DFT results

Within DFT-PBEsol, Ga4B2As5Sb [P3m1, trigonal] is found to have a volume of 20 Å³ per atom.

Within PET-OMAD-S (machine-learned potential), In2Al4As5Sb [P3m1] is found to have a softest optical mode frequency at q = 0 (negative if unstable) of 29.87 cm⁻¹.

Within SG4, ScYSe [P4/nmm, tetragonal] is found to have an enthalpy of formation of -1.1 eV per atom.

Co3CuIn2 [P3m1] was studied in BEEF-vdW (remark: doubtful: it includes the strain energy of another functional's geometry), where its enthalpy of formation equals 0.4 eV per atom.

Within DFT-PBEsol, Al4BaSe7 [C2/c, monoclinic] is found to have an enthalpy of formation of -1.0 eV per atom.

Within PET-OMat-S (machine-learned potential), CoNiAl2 [Fm-3m] is found to have a Hill shear modulus of 65.52 GPa, a Young's modulus E in the Hill approximation of 173.1 GPa, an elastic constant C11 of 192.9 GPa, an elastic constant C12 of 144.8 GPa, an elastic constant C44 of 124.6 GPa and a Poisson's ratio ν_H in the Hill approximation of 0.321.

SnSe2 [R-3m, rhombohedral] was studied in TASK, where its calculated energy band gap equals 1.0 eV. Measurements on SnSe2 (1T layered hexagonal (trigonal), P-3m1) find a band gap of 1.0 eV (optical absorption).

In3Pd2 [P-3m1, trigonal] (-2.4% biaxial strain in the (0001) plane) was studied in DFT-r2SCAN, where its perpendicular strain ε_⊥ along the (0001) normal equals 1.739 %.